We ran r²SCAN+rVV10 on Sr4UN4 in C2/m and found that its volume is 20.1 Å³/atom.
When orthorhombic Al<sub>4</sub>Fe<sub>5</sub>Mn in #47 is calculated with r2SCAN, the volume is 12.8 Å³/atom.
When hexagonal Co<sub>2</sub>La<sub>2</sub>Te in #194 is calculated with r2SCAN, the volume is 25.7 Å³/atom.
We ran r2SCAN on TbAuAl2 in Cmcm and found that its volume is 19.3 Å³/atom.
When tetragonal Pt<sub>6</sub>TiY in #123 is calculated with r2SCAN, the volume is 16.1 Å³/atom.
When triclinic SbTe<sub>2</sub>F<sub>6</sub> in #2 is calculated with r²SCAN+rVV10, the volume is 18.9 Å³/atom. Experimentally, it has a volume of 19.62 Å³/atom (diffraction).
When monoclinic Rh<sub>3</sub>Tm<sub>2</sub>Ge<sub>5</sub> in #15 is calculated with r2SCAN, the volume is 17.4 Å³/atom.
We ran HSEsol on Na5YO4 in Pbca and found that its volume is 15.4 Å³/atom.
When monoclinic Bi<sub>7</sub>Ge<sub>8</sub>TaTe<sub>20</sub> in #8 is calculated with r²SCAN+rVV10, the volume is 30.9 Å³/atom.
When rhombohedral VTi<sub>3</sub>C<sub>4</sub> in #166 is calculated with r2SCAN, the volume is 9.8 Å³/atom.
We ran r2SCAN on rhombohedral Zn<sub>15</sub>Sm<sub>2</sub>Li<sub>2</sub> in #166 and found that its volume is 15.8 Å³/atom.
When triclinic Hg<sub>7</sub>RuAs<sub>8</sub>P<sub>8</sub> in #1 is calculated with r²SCAN+rVV10, the volume is 23.5 Å³/atom.
When tetragonal Ru<sub>5</sub>TaSc<sub>2</sub>Si<sub>2</sub> in #127 is calculated with r²SCAN+rVV10, the volume is 15.1 Å³/atom.
When trigonal W<sub>3</sub>Na<sub>2</sub>O<sub>9</sub> in #164 is calculated with r2SCAN, the volume is 12.2 Å³/atom.
We ran r²SCAN+U on triclinic Cs<sub>3</sub>EuCu<sub>4</sub>S<sub>8</sub>O<sub>32</sub> in #1 and found that its volume is 14.4 Å³/atom.
We ran r2SCAN on monoclinic InIr<sub>2</sub>Tb<sub>2</sub> in #15 and found that its volume is 21.7 Å³/atom.
We ran HSE06 on scheelite-type potassium metaperiodate and found that its volume is 17.9 Å³/atom. Measurements on KIO4 (I41/a) find a volume of 17.49 Å³/atom (diffraction).
We ran r²SCAN+rVV10 on orthorhombic tin(II) oxide carbodiimide (Sn<sub>2</sub>O(CN<sub>2</sub>)) in #56 and found that its volume is 16.4 Å³/atom.
We ran r2SCAN on orthorhombic BaO<sub>3</sub> in #41 and found that its volume is 16.8 Å³/atom.
When trigonal GST147 is calculated with r²SCAN+D4, the volume is 31.9 Å³/atom.
When monoclinic ZrTlF<sub>5</sub> in #14 is calculated with r2SCAN, the volume is 15.0 Å³/atom. Measurements on it find a volume of 15.10 Å³/atom (diffraction).
When Sn6SiO8 in F-43m is calculated with r²SCAN+rVV10, the volume is 18.1 Å³/atom. As measured, Sn6SiO8 (P63mc) has a volume of 18.77 Å³/atom (diffraction).
When orthorhombic HfCa<sub>2</sub>O<sub>4</sub> in #55 is calculated with HSE06, the volume is 13.2 Å³/atom.
We ran r2SCAN on TlCu4Te3 in P4/mmm and found that its volume is 22.8 Å³/atom.